Computed values

Calculations on NaB15 [#74] with optB88-vdW yield a V/N of 7.9 Å3/atom. Experiment gives it a volume of 7.92 Å³/atom (diffraction).

With DFT (PBE), we obtain for zircon-type LuPO4 [#141] an a of 6.882 Å and a c-axis lattice parameter of 5.997 Å. Experiment gives it a = 6.792, c = 5.955 Å (zircon).

Calculations on mullite-type BiMn2O5 with B3LYP yield a formation enthalpy of -1.76 eV per atom.

Calculations on Ru2VSi [Fm-3m] with RPBE yield an a of 5.965 Å.